Simulation summary

According to HSE06@PBE, γ-GaSe (+2% (0001) biaxial strain, out-of-plane dimension fixed) has a computed bandgap energy of 1.23 eV. In the lab, unstrained GaSe (R3m) shows a band gap of 2.0 eV. According to HSE06@PBE, Sr2ZnN2 in I4/mmm, no. 139 has a computed bandgap energy of 1.76 eV. According to RPBE+U, marshite (CuI) has a computed bandgap energy of 1.76 eV. Experiment gives it a band gap of 3.0 eV. At the HSE06 hybrid DFT level, ScNbO4 in Pmn2_1, no. 31 shows a computed bandgap energy of 3.88 eV. As measured, ScNbO4 (monoclinic wolframite-type, P2/c) has a band gap of 4.8 eV (powder, UV-vis diffuse reflectance). At the r2SCAN meta-GGA level, WMoO6 in P4mm (-1.6% biaxial strain in the (001) plane) shows a computed bandgap energy of 0.48 eV. According to HSE06@PBE, a freestanding sheet of WSSe has a computed bandgap energy of 2.37 eV. At the r2SCAN meta-GGA level, HfNb3O8 in Pmm2, no. 25 shows a computed bandgap energy of 0.00 eV. According to PBE+D3(BJ), Zn6Sb3BrCl2 in P31m, no. 157 has a computed bandgap energy of 0.00 eV. At the HSEsol level, HfPtSi in Pnma (+1.5% biaxial strain in the (001) plane) shows a computed bandgap energy of 0.00 eV. According to HSE06@PBE, In4N3Cl3 in Cm, no. 8 (+1% (001) biaxial strain, out-of-plane dimension fixed) (remark: doubtful: the step to a band edge, which was taken from another method's bands, may not hold here) has a computed bandgap energy of 0.44 eV. According to HSE06@PBE, AlBN2 in P-3m1, no. 164 has a computed bandgap energy of 3.56 eV. At the DFT (PBE) level, Y3In2Al3N8 in Cm, no. 8 shows a computed bandgap energy of 1.26 eV. At the HSE06@PBE level, AlBP2 in P3m1, no. 156 (under biaxial strain of +1% in the (0001) plane) shows a computed bandgap energy of 1.38 eV. According to DFT (PBEsol), Ag3NaS2 in Ibam (on the lattice of Ag3CuS2) has a computed bandgap energy of 1.34 eV. According to r2SCAN+D3(BJ)+SOC, IrRhPt6 in P-6m2 has a computed bandgap energy of 0.00 eV. According to HSE06@PBE, Zr5S9Se in P3m1 has a computed bandgap energy of 1.20 eV.